Computed values

According to DFT-HSE06, KBaInAs2 [Cmc21] has a heat of formation of -0.8 eV atom⁻¹. According to r2SCAN+rVV10, Na3SCl [R3c] has a magnetic moment per atom of 0.0 μB per atom. At the DFT-r2SCAN level, LuMgIn2 [I4/mmm] shows a magnetic moment per atom of 0.0 μB per atom. At the r2SCAN+rVV10 level, Cu2SiSe3 [Cc] (remark: without LO-TO splitting) shows a highest-frequency Γ mode without LO–TO splitting of 434 cm-1. In the lab, SnS (Pnma) shows a smallest direct gap of 1.3 eV (orthorhombic). At the G0W0 from r2SCAN level, alpha-SnS shows a lowest direct QP gap from one-shot GW starting from r2SCAN of 1.48 eV and a difference between the direct and fundamental band gaps (G0W0 from r2SCAN) of 0.21 eV. At the DFT-r2SCAN level, Y2BiThO4 [P4/mmm] shows a magnetic moment per atom of 0.0 μB per atom. At the DFT-r2SCAN level, RhSCl [P63mc] shows a mean atomic volume of 20 Å³/atom. According to r2SCAN+rVV10, KNaLuF5 [Ama2] has a wavenumber of the lowest optical phonon at the Γ point of 19 cm-1 and a highest zone-centre phonon wavenumber with the longitudinal-optical (LO) correction of 494 cm-1. At the DFT-r2SCAN level, InTeCl [P21/c] shows an ε∞ (r2SCAN) of 5.93. At the DFT-HSE06 level, SmCrS3 [Pnma] (remark: 4f levels left out) shows a calculated band-gap energy of 1.1 eV. According to DD-r2SCANH with spin-orbit coupling, BiGaO3 [Pc] has a difference between the lowest direct and fundamental band gaps (E_dir − Eg) in DD-r2SCANH of 0.18 eV. As measured, LiReO4 (P-1) has a volume of 14.47 Å³/atom (diffraction). At the DFT-r2SCAN level, LiReO4 [I41/a] shows a mean atomic volume of 13 Å³/atom. At the DFT-r2SCAN level, KCu2NbS4 [P2] shows an ε∞ of 4.81. At the DFT-HSE06 level, CsSrH3 [Pm-3m] shows a calculated band-gap energy of 3.8 eV. At the DFT-r2SCAN level, D022 TaAl3 shows a magnetic moment per atom of 0.0 μB per atom. Experiment gives Cd0.8Zn0.2Te (alloy, F-43m) an optical gap of 1.57 eV (300 K, transmission cut-on energy, optical transmission). At the r2SCAN+rVV10 level, ordered Cd0.8Zn0.2Te [I-4] shows a calculated band-gap energy of 1.3 eV.